Calculated properties

LiNbO3-type MgTiO₃ was studied in SCAN (remark: doubtful), where its electron effective mass equals 1.85 mₑ.
monteponite (CdO) (+1.6% biaxial strain in the (001) plane) was studied in r2SCAN, where its calculated density equals 8.054 g/cm^3, its average nearest-neighbour interatomic distance equals 2.316 Å, its shortest O–neighbor distance in the first coordination shell equals 2.316 Å, its largest O–ligand distance in the first coordination shell equals 2.391 Å and its strain perpendicular to the (001) plane equals -1.556 %. Measurements on unstrained CdO (cubic, Fm-3m) find a density of 8150 kg/m³ (298 K).
monoclinic W₂SnS₃Se₃ (#8) (+0.8% biaxial strain in the (001) plane) was studied in rVV10, where its lowest q = 0 optical phonon frequency ν_opt (minus sign if imaginary) equals 38.52 cm^-1.
Within MS2, rhombohedral AgRhS₂ (#166) is found to have a computed Eg^dir of 1.568 eV.
In4AlP4As (Imm2) (+1.5% biaxial strain in the (010) plane) was studied in r2SCAN (remark: without LO-TO splitting), where its highest-frequency Γ mode without LO–TO splitting equals 387 cm^-1.
monoclinic NaAlP₂S₆ (#5) was studied in HSE06+D3, where its average volume per atom equals 21 Å3/atom.
tetragonal CuPtB₂ (#119) (at 4.5 GPa) was studied in PBEsol, where its lowest q = 0 optical phonon frequency ν_opt (minus sign if imaginary) equals 107.3 cm^-1.
Within PBEsol, tetragonal ordered Mg₀.₅Zn₀.₅O (#129) (at 4 GPa) is found to have an average volume per atom of 9 Å3/atom.
trigonal LaMnAsO₆ (#149) was studied in PBEsol (remark: without LO-TO splitting), where its highest-frequency Γ mode without LO–TO splitting equals 707 cm^-1.
Within PBEsol, rhombohedral YCd (#166) is found to have an average volume per atom of 25 Å3/atom. In experiments on YCd (Pm-3m), the volume is 25.72 Å³/atom (diffraction).
Within r2SCAN, triclinic CuNb₂O₆ (#2) (remark: not the ground state) is found to have a maximum site-projected spin moment of 0.692 μ_B.
Within r2SCAN, rhombohedral SbAlF₆ (#148) (remark: doubtful) is found to have a harmonic average of the effective mass of holes over crystal directions of 3.800 mₑ.